formula; symmetry; theory; formation energy from the elements [eV atom⁻¹]; experiment
SrCa(CO₃)₂; C2/c, No. 15; r2SCAN; -2.43; -
C₈H₂₄F₆N₇NiP; P1̄, No. 2; r2SCAN+rVV10; -0.58; -
Cr₂Fe; P1̄, No. 2; r2SCAN; 0.26; -
V₆W₅Ru; Immm, No. 71; r2SCAN; -0.16; -
Zn2CoO4; P4122; r2SCAN+U; -1.37; -
CdI2-type titanium dichloride; P3̄m1, No. 164; r2SCAN+U+rVV10; -1.88; formation enthalpy -515.5 kJ/mol, or -1.781 eV/atom (assessment of solution and chlorination calorimetry)
Ba2SrIn3; Cmmm; r2SCAN; -0.53; -
RbPdPuTe₃; P2₁/m, No. 11; r2SCAN+rVV10; -0.99; -